Computed values

PBEsol predicts that theta-aluminium oxide (C2/m) has a volume of 9 Å³ per atom. Measurements on it find a volume of 9.37 Å³/atom (diffraction).

optB88-vdW predicts that trigonal ZrAsBr (P3m1) has a volume of 27 Å³ per atom.